Compound; Space group; System; Theory; Remark; Result; expt.
Y2GeSiO7; No. 8; +1% equibiaxial strain in (010), other strain components zero; r²SCAN; doubtful; harmonic mean of the directional hole effective masses 3.073 m0; -
BaZrIr6Si4; No. 191; -; PBEsol; -; computed band gap E_g 0.00 eV; -
6H-SiC; P63mc; -; PBE; -; "mass density 3.156 g/cm³; average distance from each atom to its closest neighbor 1.898 Å; a-axis lattice constant 3.100 Å; cell length c 15.21 Å; minimum distance from Si to any other atom 1.897 Å"; density = 3.2 g/cm³ (α (6H)), a = 3.081, c = 15.117 Å (6H)
Cs3Mg2NiF9; P63/mmc; -; PBE+U; -; formation energy -3.19 eV/atom; -
TiAs; No. 225; -; LDA; -; "electronic density of states near the Fermi level (within about 0.2 eV) 0.804 states/eV per atom; mean Fermi velocity ⟨v_F⟩ 4.235 10⁵ m/s"; -
HfTiGe2; P21/m; -; SCAN; doubtful: it includes the strain energy of another functional's geometry; formation energy -0.70 eV/atom; -
YbZrWO6; P4mm; -; PBE; -; mean atomic volume 14.0 Å³ per atom; -
SiGeN2O; P21; +1% biaxial strain in the (100) plane; PBEsol; -; electron effective mass 0.42 m0; -
InAlN2; No. 156; -; r²SCAN; -; computed band gap E_g 1.38 eV; Al0.5In0.5N (alloy, wurtzite, P63mc): optical gap = 2.56 eV (film, sputtered on sapphire, degenerate n-type 10^20-10^21 cm-3, Burstein-Moss shifted)
Cs2InBiBrCl5; No. 107; uniaxial strain ∥ [001]: -2.25%; PBE; -; mean atomic volume 38.3 Å³ per atom; -
Al; Fm-3m; at 16 GPa; r²SCAN; -; mean atomic volume 13.9 Å³ per atom; Al (Fm-3m) at ambient pressure: volume = 16.41 Å³/atom (diffraction)
Hf3S2Se2Te2; -; sheet, +1% biaxial strain in its plane; PBEsol; -; "average distance from each atom to its closest neighbor 2.617 Å; vertical height h between the lowest and highest atoms 3.821 Å; shortest Te–neighbor distance in the first coordination shell 2.869 Å; maximum first-shell bond length around tellurium 2.891 Å"; -
W4SeTe7; No. 156; -; rVV10; -; mean atomic volume 25.9 Å³ per atom; -
Sc2InGaAl2N6; P1; -; PBEsol; doubtful; electron effective mass 0.68 m0; -
InSe; No. 58; initialized in the P21/c phase; PBEsol; -; formation energy -0.46 eV/atom; InSe (phase not stated): formation enthalpy = -118 kJ/mol (powder, 298.15 K, uncertainty 13 kJ/mol, auxiliary data not documented, oxygen combustion calorimetry)
LiF; -; uniaxial strain ∥ [001]: +1.6%; PBEsol; -; mean atomic volume 8.1 Å³ per atom; unstrained LiF (Fm-3m): volume = 8.17 Å³/atom (diffraction)